DFT results

Fe2Co3Ni3 (P-4m2)
functional: MEAM (force field)
cell volume per atom: 11.3 Å3/atom

HgS$_4$Zn$_3$ (P$\bar{4}$m2), +2.4% biaxial strain in the (001) plane, other dimensions held
functional: Stillinger-Weber (force field)
strain energy per atom: 12.45 meV/atom
mean in-plane normal stress in the tension-positive convention: 3.839 GPa

Se$_3$Sn$_2$Zn (P$\bar{3}$m1)
functional: DFT (r2SCAN)
E$_f$: -0.41 eV per atom

GaInTe$_2$ (P$\bar{6}$m2)
functional: PBE+D3(BJ)
cell volume per atom: 32.5 Å3/atom

CoFeNdGe2 (I-4m2)
functional: SevenNet-l3i5 (machine-learned potential)
cell volume per atom: 16.8 Å3/atom

BeCdClN (P3m1), at 20 GPa
functional: HSE06@PBE
calculated direct gap E$_g$,dir: 1.683 eV

Ag$_2$PbS$_4$Zn (I$\bar{4}$2m), +2.4% biaxial strain in the (100) plane
functional: DFT (PBE)
c: 12.30 angstrom
calculated density: 5.197 g/cm3
⟨d$_{NN}$⟩: 2.455 angstrom
shortest center-to-vertex distance in the S coordination polyhedron: 2.385 angstrom
longest S–neighbour distance in the first coordination sphere: 2.610 angstrom
strain along the (100) plane normal: -3.561 %

As$_3$Ga$_5$P$_2$ (I$\bar{4}$m2), +1% uniaxial strain along [100]
functional: vdW-DF-C09
CBM effective mass: 0.04 m0

CoSi$_4$Ti (Amm2)
functional: DFT (r2SCAN)
D(E) averaged from about 0.2 eV below to about 0.2 eV above E$_F$: 0.535 states/eV per atom

LiCuCl2 (Pmn21)
functional: DFT (PBEsol)
calculated band-gap energy: 1.60 eV

OSn, two-dimensional (2D) nanosheet
functional: DFT (PBEsol)
EA: 2.55 eV

Ga$_2$InO$_6$Y (R3)
functional: DFT (PBE)
remark: doubtful
m$_h$* (harmonic average over directions): 3.156 m0

Al4SeS3 (P-3m1), P-3m1 order with 17% unlike pairs
functional: MACE-MPA-0 (machine-learned potential)
remark: doubtful: it includes the strain energy of another functional's geometry
E$_f$: -0.79 eV per atom

MgSeO4 (Cmcm), +3% biaxial strain in the (001) plane, other dimensions held
functional: DFT (PBE)
strain energy per atom: 11.61 meV/atom
mean in-plane normal stress in the tension-positive convention: 4.854 GPa

CGeSi$_4$ (P3m1)
functional: DFT (PBEsol)
D(E) averaged from about 0.2 eV below to about 0.2 eV above E$_F$: 0.067 states/eV per atom

cubic perovskite MgO$_3$Ti
functional: AM05
remark: doubtful
m$_h$* (harmonic average over directions): 1.404 m0

LuFe4P12 (Im-3)
functional: DFT (PBE)
remark: doubtful
D(E) averaged from about 0.4 eV below to about 0.4 eV above E$_F$: 0.268 states/eV per atom

AgAl$_6$Ni (P$\bar{6}$m2)
functional: PET-OMat-S (machine-learned potential)
E$_f$: -0.03 eV per atom

cubic Br$_6$K$_2$Re, -2% biaxial strain in the (111) plane
functional: MACE-MPA-0 (machine-learned potential)
remark: not the ground state
strain energy per atom: 1.858 meV/atom
mean in-plane normal stress in the tension-positive convention: -0.465 GPa

hexagonal BiNa$_3$ (P6$_3$/mmc)
functional: DFT (r2SCAN)
calculated density: 3.916 g/cm3
⟨d$_{NN}$⟩: 3.191 angstrom
cell parameter a: 6.971 angstrom
c: 5.600 angstrom
average distance from the Na site to its 12 nearest neighbors: 3.489 angstrom
measured: density = 3.7 g/cm³, a = 5.459, c = 9.674 Å (powder, Debye-Scherrer X-ray diffraction)

MnRuP (Pnma)
functional: DFT (PBE)
calculated gap between occupied and unoccupied bands at the sampled k-points (may overestimate the band gap, reported as 0 below 0.1 eV): 0.00 eV

C$_2$SiTi (P3m1), +2% biaxial strain in the (0001) plane
functional: DFT (LDA)
remark: doubtful
mean clamped-ion dielectric constant: 12.81
orientationally averaged refractive index in the long-wavelength limit: 3.579

W2MoNbS8 (P-6m2)
functional: DFT (LDA)
remark: doubtful: it includes the strain energy of another functional's geometry
E$_f$: -1.15 eV per atom

BiSbSeTe$_2$ (R3m)
functional: PBE+D3(BJ)
cell parameter a: 4.243 angstrom
c: 29.56 angstrom
calculated density: 7.187 g/cm3
⟨d$_{NN}$⟩: 3.017 angstrom